Calculated properties

Compound; Symmetry; Case; observed; Functional; Mean atomic volume [A^3/atom]
CsRbSn2O3; R-3m; at 1.5 GPa; -; r2SCAN; 24
Al2Ba3O9Zr; P-3m1, no. 164; -; -; PBEsol; 13
NNiSiSr; P4/nmm, no. 129; -; -; r2SCAN+rVV10; 15
TiSe2 (titanium diselenide); P6_3mc, no. 186; -1.6% equibiaxial strain in (0001); unstrained TiSe2 (P-3m1): volume 21.60 Å³/atom (diffraction); r2SCAN+D3(BJ); 22
Hf2O8TaY; I-4m2, no. 119; -; -; LDA; 13
CV2; P-3m1, no. 164; -2.4% uniaxial strain parallel to [11-20]; unstrained CV2 (Pbcn): volume 10.99 Å³/atom (diffraction); rVV10; 11
AlInO6SnSr; R3, no. 146; +2% equibiaxial strain in (11-20); -; PBEsol; 15
In5Ni4Sn3; P-43m, no. 215; -; -; PET-OMat-S (machine-learned potential); 20